| Formula | Space group | System | Functional | Mean atomic volume [Å³/atom] | experiment |
|---|---|---|---|---|---|
| Cu6CaSi2 | P4/mmm, #123 | - | DFT (PBEsol) | 13.8 | - |
| KH2PO3S | Cm | +3% biaxial strain in the (001) plane | vdW-DF | 15.7 | unstrained KH2PO3S (Cm): volume = 14.40 Å³/atom (293 K, diffraction) |
| In2B4AsPSb4 | Cm, #8 | - | r2SCAN meta-GGA | 20.9 | - |
| HfSiSe | P4/nmm, #129 | +1% equibiaxial strain in (100) | r2SCAN meta-GGA | 18.3 | unstrained HfSiSe (P4/nmm): volume = 18.27 Å³/atom (diffraction) |